Computed values

In3GaPSb3 (space group Cm) by GGA-PBEsol => ρ 5.497 g/cm3, ⟨dNN⟩ 2.635 Å, a-axis lattice constant 14.70 Å, b-axis lattice constant 4.410 Å, c-axis lattice parameter 7.674 Å, conventional-cell β 100.1 deg
IrInBi (space group F-43m) by DFT-LDA => computed energy gap 0.0 eV
indium monoselenide (InSe) (space group Pnnm) by GGA-PBEsol => a-axis lattice constant 4.471 Å, b-axis lattice constant 11.05 Å, c-axis lattice parameter 4.130 Å, ρ 6.307 g/cm3, ⟨dNN⟩ 2.644 Å, shortest interatomic distance d_min 2.644 Å; vs lab value: InSe (rhombohedral, R3m): density = 5.53 g/cm³
hcp Ru (space group P63/mmc), (10-10) surface, 7.0 Å film by AM05 => electronic density of states near the Fermi level (within about 0.2 eV) 1.384 states/eV per atom
Ga4Se3S, neutral Se on the Ga site (site 4 of 4) in a sheet, supercell of 32 atoms by HSE06@PBE => computed largest spacing between adjacent energy levels near the Fermi level 1.105 eV, computed E_LUMO − E_HOMO 0.609 eV, total spin magnetic moment of the cell 1 μB, maximum spin magnetic moment on a single atom 0.148 μB
Al3PSb2 (space group Imm2), (100) facet, t_film = 8.4 Å by LAK (remark: doubtful: it includes the strain energy of another functional's geometry) => surface formation energy 0.7 J m⁻²
α-Na2MgPb, neutral native Pb interstitial, supercell size: 32 atoms, reference: pure elements by GGA-PBE => formation enthalpy 0.6 eV
A15 V3Au, Cd dopant on an Au site, 1/8 substitution by GGA-PBEsol => ΔE_sub 1.4 eV
RbPb2AsBr2 (space group P-6m2) by GGA-PBEsol => polycrystalline shear modulus in the Voigt-Reuss-Hill approximation 13.40 GPa, Young's modulus E in the Hill approximation 35.03 GPa, c11 40.93 GPa, c12 23.31 GPa, c13 22.10 GPa, c33 57.99 GPa
Ti2SiGeN4O2 (space group P1) by GGA-PBEsol => polycrystalline shear modulus in the Voigt-Reuss-Hill approximation 41.13 GPa, Young's modulus E in the Hill approximation 107.7 GPa, E_mix (ref. TiGeN2O and TiSiN2O, both Cc) 2.050 meV/atom, polycrystalline Poisson's ratio ν (Hill average) 0.310, polycrystalline longitudinal elastic wave velocity vl 6.817 km/s, transverse elastic wave velocity in the polycrystal 3.579 km/s
Si7C (space group P-43m), neutral C on the Si site (next to 1 C), supercell of 32 atoms by DFT-LDA => electronic density of states near the Fermi level (within about 0.4 eV) 0.111 states/eV per atom
TiPt2S2Se4 (space group Cm) by PET-MAD-S 1.6+D3(BJ) (machine-learned potential) => bulk modulus 40 GPa
CCTO (CaCu3Ti4O12) (space group Im-3) by GGA-PBE => a-axis lattice constant 7.454 Å; vs lab value: a = 7.382 Å (cubic A-site-ordered perovskite, 100 K, neutron powder diffraction)
NiAuCu2In2 (space group P3m1), (11-20) facet, t_film = 4.4 Å by GGA-PBEsol => electron work function 4.4 eV
strontium nitride iodide (Sr2NI) (space group R-3m), (11-20) facet, t_film = 4.0 Å by PBEsol+D3(BJ) => E_vac − E_CBM 0.9 eV
RhCu2 (space group I4/mmm), (001) facet, t_film = 21.8 Å by GGA-PBE => electronic density of states near the Fermi level (within about 0.2 eV) 1.124 states/eV per atom
BiSb3Se3Te3 (space group Pm) by HSE06@PBE (remark: doubtful: the step to a band edge, which was taken from another method's bands, may not hold here) => computed lowest direct bandgap 0.243 eV
MnSnCl6 (space group R3), free-standing 2D crystal, 1L by rev-vdW-DF2 => ⟨dNN⟩ 2.479 Å, z_max − z_min of the atomic positions 2.845 Å, a-axis lattice constant 6.335 Å
HgZnSeTe (space group P3m1), (11-20) surface, 6.5 Å film by r2SCAN meta-GGA => computed energy gap 1.7 eV
boron nitride (BN), O dopant on a N site in a sheet, 1/16 substitution by GGA-PBEsol => total spin magnetic moment of the cell 1 μB, maximum spin magnetic moment on a single atom 0.033 μB
wurtzite indium(III) nitride, Si dopant on a N site, -1.5% biaxial strain in the (0001) plane, 1/18 doping by GGA-PBEsol => ΔE_sub 3.4 eV
WMoO6 (space group P4cc), neutral W-on-Mo antisite, 32-atom cell by GGA-PBEsol (remark: doubtful: the cell's symmetry or starting geometry may have kept it from a lower structure) => average outward relaxation of the first-neighbor shell around the defect 0.010 Å, maximum host-atom displacement Δr_max 0.016 Å
MoSeTe (space group P-3m1), neutral Mo on the Se site, +1.2% biaxial strain in the (0001) plane of the ordered structure, 24-atom supercell by rev-vdW-DF2 => average outward relaxation of the first-neighbor shell around the defect -0.142 Å, maximum host-atom displacement Δr_max 0.147 Å
InScNP (space group R3m), neutral P vacancy, supercell of 28 atoms by GGA-PBE => total spin magnetic moment of the cell 0.953 μB, maximum spin magnetic moment on a single atom 0.523 μB